When FNS (space group P1) is calculated with r2SCAN+D4, the formation energy per atom is -0.49 eV/atom.

We ran r2SCAN+U on cesium nickel fluoride (CsNi3F12) (space group P-1) and found that its formation energy per atom is -1.80 eV/atom.

We ran PBE+U on KVCl3 (space group P63/mmc) and found that its formation energy per atom is -1.82 eV/atom. In experiments on KVCl3 (phase not stated), the formation enthalpy is -235.1 kcal/mol.

We ran DFT (r2SCAN) on cesium hafnium fluoride (CsHfF5) (space group P4/mmm) and found that its formation energy per atom is -3.80 eV/atom.

When BrCl4Ge (space group P1) is calculated with r2SCAN+D4, the formation energy per atom is -0.91 eV/atom.

When Gd3Co8B6 (space group Fmmm) is calculated with DFT (r2SCAN), the formation energy per atom is -0.40 eV/atom.

When cesium lutetium cadmium sulfide (CsLuCd3S5) (space group R3m) is calculated with DFT (r2SCAN), the formation energy per atom is -1.31 eV/atom.

We ran DFT-PBE on RhTeBr (space group F-43m) and found that its formation energy per atom is -0.44 eV/atom.

When CsPbI3 (cesium lead iodide) (space group P-1) is calculated with r2SCAN+rVV10, the formation energy per atom is -1.14 eV/atom. In experiments on CsPbI3 (Pnma), the formation enthalpy is -538.9 kJ/mol (solution calorimetry in DMSO).

We ran DFT (r2SCAN) on potassium palladium arsenide (KPd5As3) (space group Cmcm) and found that its formation energy per atom is -0.48 eV/atom.

When sodium copper fluoride (NaCuF4) (space group P-3) is calculated with DFT (r2SCAN), the formation energy per atom is -2.11 eV/atom.

We ran DFT (r2SCAN) on Li5S2Se (space group C2/m) and found that its formation energy per atom is -1.34 eV/atom.

We ran DFT (r2SCAN) on KY2Ti2O5S2 (space group P4/mmm) and found that its formation energy per atom is -3.02 eV/atom.

When calcium zinc germanide (Ca2ZnGe) (space group Pmn21) is calculated with DFT (r2SCAN), the formation energy per atom is -0.53 eV/atom.

When calcium beryllium chromium nitride (Ca2BeCrN4) (space group I-4) is calculated with DFT (r2SCAN), the formation energy per atom is -0.96 eV/atom.

We ran r2SCAN+U on MnRe2O8 (manganese(II) perrhenate) (space group Cm) and found that its formation energy per atom is -1.89 eV/atom.